Calculated properties

PBEsol gives the (101) surface of Nb4MoGe3 (I4/mcm) (6.8 Å film) a N(E) within ~0.2 eV of EF of 0.693 states/eV per atom. vdW-DF-cx gives delafossite AgInO2 a computed widest gap in the density of states around EF of 0.269 eV and a computed E_LUMO − E_HOMO of 0.269 eV. Experimentally, it has a band gap of 2.1 eV (3-layer polytype, powder, diffuse reflectance). PET-MAD-S 1.6 (machine-learned potential) predicts that the La2STe2 (100) surface (Cmc21) (9.0 Å thick film) has a surface energy of 0.64 J/m². LDA predicts that a 2D sheet of InSbSe3 (Cmc21) (thickness 1 layer) has an E_vac − E_CBM of 5.04 eV. r2SCAN+D3(BJ)-ATM predicts that the neutral Cl vacancy in Fr2SiCl6 (Fm-3m) (simulation box of 36 atoms) has a total magnetic moment per cell of 1 μ_B and a largest local spin magnetic moment μ_spin of 0.293 μ_B. PBEsol gives Co2PtNi2 (R-3m) an incompressibility of 238 GPa. PBEsol predicts that a Si atom occupying a Ge lattice site in Sr3GeO5 (I4/mcm) (1/4 substitution) has a ΔE_sub of -3.73 eV. r2SCAN gives a Cu atom occupying a Pt lattice site in Sc3Pt2Au (P4/mmm) (1/8 substitution) a ΔE_sub of 1.84 eV.